Q: What does r2SCAN+rVV10 give for BiAuO(SO4) (C2/m) (remark: without spin-orbit coupling)?
A: The calculated band gap E_g is 0.06 eV.

Q: What does r2SCAN+rVV10 give for NbVS4 (Pmma)?
A: The maximum magnetic moment on an individual atom is 1.04 Bohr magnetons, the volume magnetization μ_0M is 0.00 T and the energy of the lowest non-ferromagnetic order relative to the ferromagnetic state is -4 meV per magnetic atom.

Q: What does r2SCAN+U give for CdMn2UO6 (R3)?
A: The formation energy from the elements is -2.44 eV/atom.

Q: What does the RPA on the spins' coupling (on r2SCAN+U's orbitals) give for SrMnO3 (P63/mmc)?
A: The E_AFM − E_FM (RPA) is -121 meV per magnetic atom.

Task: estimate the DFT-HSE06 result for Ni2V2O7 (C2/c).
Answer: volume per atom 13.3 Å^3/atom
Experiment gives Ni2V2O7 (P21/c) a volume of 11.33 Å³/atom (diffraction).

Q: What does DD-r2SCANH with spin-orbit coupling give for RbPbI3 (Pnma)?
A: The excess of the smallest direct bandgap over the fundamental bandgap at the DD-r2SCANH level is 0.00 eV.

Q: What does DFT-r2SCAN give for a (01-12)-oriented Mg2NbN3 surface (R3c)?
A: The specific surface energy is 1.63 J m-2.

Task: estimate the DFT-r2SCAN result for the (11-21) surface of Nb3VBe4B4 (P-6m2).
Answer: specific surface energy 3.53 J m-2

Q: What does DFT-HSE06 give for Li2HfO3 (C2/c)?
A: The calculated band gap E_g is 6.02 eV.

Task: estimate the DFT-PBEsol result for a (10-10)-oriented Fe7B3 surface (P63mc).
Answer: electron work function 4.48 eV

Q: What does r2SCAN+rVV10 give for TiPt3Sb5 (C2/m)?
A: The formation energy from the elements is -0.45 eV/atom.

Task: estimate the r2SCAN+rVV10 result for Hg3Cd4Te6I2 (Cm).
Answer: total magnetic moment per atom 0.00 μB/atom

Q: What does r2SCAN+rVV10 give for SnIr2O7 (P21/c)?
A: The calculated minimum direct energy gap is 0.18 eV.

Q: What does r2SCAN+U give for ScMoO3 (R-3)?
A: The crystallographic density D_x is 5.27 g/cm3 and the energy relative to competing phases is 22 meV per atom.

Task: estimate the r2SCAN+U result for MgMn2MoO6 (R3).
Answer: crystallographic density D_x 4.89 g/cm3 and energy relative to competing phases 34 meV per atom

Q: What does DFT-r2SCAN give for HfFeAlH (C2/m)?
A: The K_0 is 133 GPa.